{"formula": "CdCr2S4 thiospinel", "case": "+1% biaxial strain in the (001) plane", "xc": "PBE", "lowest optical phonon at the zone centre (negative if imaginary) [cm⁻¹]": 89.56}
{"formula": "Ti4In2CO", "sg": "P-3m1", "case": "-1% biaxial strain in the (0001) plane", "xc": "PBEsol+U", "density of states within about 0.2 eV of the Fermi level [states/eV per atom]": 0.497}
{"formula": "monoclinic HfSSe", "sg": "C2/m", "case": "at 3 GPa", "xc": "r2SCAN+rVV10", "lowest optical phonon at the zone centre (negative if imaginary) [cm⁻¹]": 59.67}
{"formula": "monoclinic Pb8S3Se5", "sg": "Pm", "case": "+1.6% biaxial strain in the (001) plane", "xc": "rev-vdW-DF2", "longest distance from Pb to its first shell of neighbours [Å]": 3.277, "strain normal to the (001) plane [%]": -0.249}
{"formula": "rhombohedral Bi2Te3", "sg": "R-3m", "case": "-1.2% biaxial strain in the (0001) plane", "xc": "PBE+D3(BJ)", "energy relative to the unstrained cell [meV/atom]": 1.923, "mean in-plane stress, positive in tension [GPa]": -0.780}
{"formula": "cubic PbTiO3", "sg": "Pm-3m", "case": "started as Pm-3m", "xc": "PBE", "energy of formation [eV/atom]": -2.29, "experiment": "PbTiO3 (P4mm): formation enthalpy = -1195 kJ/mol (298 K)"}
{"formula": "rhombohedral Sr2BN2Cl", "sg": "R-3m", "xc": "PET-OMAD-S (machine-learned potential)", "volume [Å³/atom]": 20.2, "experiment": "Sr2BN2Cl (Pnma): volume = 19.73 Å³/atom (diffraction)"}
{"formula": "monoclinic Pb2BiSbS6", "sg": "C2/m", "xc": "RPBE", "energy of formation [eV/atom]": -0.27}